Calculated properties

At the HSE06 level, KInTe2 (I4/mcm) shows a theoretical min. direct gap of 2.07 eV, a bandgap calculated with spin–orbit coupling (SOC) of 1.64 eV, a mass per unit volume of 4.79 g/cm^3 and an E_compound − E_competing phases of -64 meV per atom.

At the r²SCAN level, the (100) surface of Fe3Co3Ge2 (Pmmm) shows a surface energy σ of 2.01 J m-2.

At the r²SCAN level, L-SbOF shows a cell volume per atom of 17.9 Å³ per atom. In the lab, it shows a volume of 16.62 Å³/atom (diffraction).

At the HSE06 level, monoclinic AlNa3Te3 (P21/c, monoclinic) shows a theoretical min. direct gap of 2.99 eV and a bandgap calculated with spin–orbit coupling (SOC) of 2.76 eV.

According to AMSET (on r²SCAN's bands), monoclinic Ti3Pb2O8 (C2/m, monoclinic) (wavelength: 365, thickness: 1000, diameter: 30, bias: 2, gap: HSE06, bands: semilocal) has an electron mobility (μe) in the PD of 13.1 cm²/(V s) and a mobility μp of holes in the photodiode material of 41.4 cm²/(V s).

According to r²SCAN, Hf36ZnSi17C18 (P-6m2) has a magnetization M of 0.00 Bohr magnetons per atom.

According to r²SCAN, a neutral O vacancy in MgZr2O5 (Cmcm) has a change in total cell magnetization due to one vacancy of 0.00 Bohr magnetons.

According to r²SCAN, against HSE06's band edges, Mn replacing Si in α-Si3N4 (P31c, trigonal) has a donor CTL below the CB minimum of 4.73 eV, an acceptor level above the VBM of 2.39 eV, an ionization energy of the deepest defect level, measured from the nearer band edge of 2.44 eV, a defect emission peak energy of 2.89 eV and a classical carrier capture barrier ΔEb of 2.60 eV.

According to r²SCAN, catangasite (TaGa3Ca3Si2O14) has an ε(0) of 22.8. Experimentally, TaGa3Ca3Si2O14 (P321) has a static permittivity of 15.31 (in the basal plane, 296 K, clamped).

According to r²SCAN, tetragonal Al2FeMnCr2 (P4mm, tetragonal) has a max. atomic moment of 3.62 Bohr magnetons, a volume magnetization μ0M of 0.00 T and an abs(P(EF)) of 0.00 %.

At the r²SCAN level, the (10-1) surface of Ti4Cu2In5 (P2/m) (remark: on (10−1), nearest to Ti) shows an Ea(CO2(g) dissociative adsorption, r2SCAN) of 0.259 eV.

According to r²SCAN, against HSE06's band edges, Au replacing Zn in wurtzite ZnSe (P63mc, hexagonal) has an acceptor level above the VBM of 0.96 eV and an ionization energy of the deepest defect level, measured from the nearer band edge of 0.96 eV.